r2SCAN+rVV10, at 0 K, by one route predicts that wurtzite CuI has a spontaneous polarization of 26.6 μC/cm2.
r2SCAN gives Mn2ThSe4 (space group I422, no. 97) an effective mass of electrons of 1.25 m_0.
G0W0 with the Bethe-Salpeter equation (from r2SCAN) gives KP2N3F2 (space group P31m, no. 157) a lowest direct excitonic transition energy from G₀W₀ and the Bethe–Salpeter equation of 7.06 eV and a computed E_b of the optical-gap exciton of 1.63 eV.
r2SCAN predicts that Ba3Al2Si2 (space group Immm, no. 71) has a line resistivity at 8 nm linewidth and 300 K (square cross-section, r2SCAN) of 53.3 μΩ cm.
r2SCAN, from the optical spectrum gives half-Heusler MgAuSn a free-carrier plasma energy of 6.78 eV.
r2SCAN+rVV10 predicts that YTeBr (space group Pmmn) has a net magnetization of 0.00 μB/atom.
DD-r2SCANH with spin-orbit coupling predicts that MoTe2 (space group P6_3/mmc, no. 194) has a DD-r²SCANH direct–fundamental gap difference E_g,dir − E_g of 0.40 eV.
r2SCAN predicts that Li2CaBi2 (space group I4/mmm, no. 139) has a heat of formation of -0.68 eV atom⁻¹.
r2SCAN predicts that LaMoCrB6 (space group Imm2, no. 44) has a maximum local magnetic moment of 1.30 Bohr magnetons, a magnetization of 0.00 T, an unsigned degree of spin polarisation at E_F of 0.0 % and an E(lowest non-FM order) − E(FM) of -12 meV per magnetic atom.
r2SCAN+rVV10 gives RbLiPb2Te3 (space group R3m, no. 160) a lowest optical phonon frequency at Γ of 35 cm-1 and a highest zone-centre vibrational frequency including the LO shift of 348 cm-1.
r2SCAN, Reuss's bound at 300 K gives Pa2Re3Al9 (space group Cmcm, no. 63) a bulk modulus (Reuss bound) at 300 K calculated with r²SCAN of 140.8 GPa.
r2SCAN gives Na2RhGaH6 (space group Fm-3m) a heat of formation of -0.23 eV atom⁻¹.
r2SCAN+rVV10 gives Ra2YSbO6 (space group Fm-3m) (remark: without LO-TO splitting) a highest-frequency Γ mode without LO–TO splitting of 733 cm-1.
r2SCAN+rVV10 predicts that TiTa6W (space group R3m) has a volume of 17.4 Å³ per atom.
r2SCAN gives LiAuSb (space group F-43m) an optical transmission window width above the lowest-energy plasmon of 0.00 eV, a hyperbolic bandwidth of 0.00 eV, a C* (CIE L*C*h) of 55, a lightness index L* of 76, an a* value of 14 and a colour coordinate b* of 53.
r2SCAN+rVV10 gives Al5AsO9 (space group P-3, no. 147) a heat of formation of -3.02 eV atom⁻¹.
r2SCAN gives AcGa2 (space group P6/mmm, no. 191) a net magnetization of 0.00 μB/atom.
r2SCAN+rVV10 with independent particles and r2SCAN+rVV10's gap gives SrGaSiH (space group P3m1, no. 156) an independent-particle electronic dielectric constant of 12.90 and a difference in optical absorption threshold between polarizations of 0.02 eV.
r2SCAN+rVV10, for the best-conducting or the mean polarisation gives Ag2BeCl6 (space group C222, no. 21) a ħω at interband Im ε = 1 (best-conducting or mean polarization) of 0.31 eV and a lowest plasmon resonance energy (max-conductivity or avg. polarization) of 3.00 eV.
r2SCAN+rVV10 predicts that CsKI2F4 (space group C2/c, no. 15) has a net magnetization of 0.00 μB/atom.
PBEsol predicts that BaPdPtZn2 (space group I4mm) has a logarithmically averaged phonon energy ħω_log of 9.0 meV and a λ⟨ω²⟩ of 42 meV².
r2SCAN predicts that Ti3O2S4 (space group C2/m, no. 12) has a volume of 18.5 Å³ per atom.
r2SCAN+rVV10 predicts that rhombohedral GeTe (no spin) has a volume of 27.2 Å³ per atom. Experiment gives GeTe (Fm-3m) a volume of 27.16 Å³/atom (diffraction).
r2SCAN gives PbGe2O5 (space group C2/c, no. 15) a net magnetization of 0.00 μB/atom.
r2SCAN gives Ge3(BO3)N3 (space group P6_3/m, no. 176) (temperature: 300) a lattice contribution to the thermal conductivity at 300 K (directional average, single isotope per element, r2SCAN + BTE) of 17.90 W/mK, a coherence fraction κ_C/(κ_P + κ_C) at 300 K from r2SCAN BTE calculations of 1 % and a Γ_4ph/Γ_total of heat-carrying phonons at 300 K (r2SCAN, BTE) of 12 %.
r2SCAN+rVV10 gives HgGeTe5 (space group I-4) a heat of formation of -0.04 eV atom⁻¹.
r2SCAN gives ScNi2Zn (space group Fm-3m, no. 225) a hyperbolic bandwidth of 0.00 eV, a C* (CIE L*C*h) of 4, a lightness index L* of 75, an a* value of 4, a colour coordinate b* of -1 and a minimum ħω_p over polarizations of 6.16 eV.
an optimally tuned hybrid with spin-orbit coupling predicts that SrZnAsF (space group P4/nmm, no. 129) has a computed energy gap of 1.68 eV.
r2SCAN predicts that A15 Nb3Ga has a heat of formation of -0.24 eV atom⁻¹.
r2SCAN predicts that Pd4Cu3Zn (space group Im-3m) has a resistivity ρ at 300 K of 2.8 μΩ cm.
PBEsol predicts that LaCuSi (space group P6_3/mmc, no. 194) has a mean linear thermal expansion coefficient at 300 K (full QHA, PBEsol) of 10.3 10⁻⁶/K and a PBEsol percentage of the other modes' thermal expansion cancelled at 300 K by phonons that stiffen on expansion of 4 %.
HSE06 predicts that SnWO4 (space group P2_13, no. 198) has a computed direct band gap of 4.62 eV. Experimentally, it has an optical gap of 2.91 eV (β, powder, microcubes).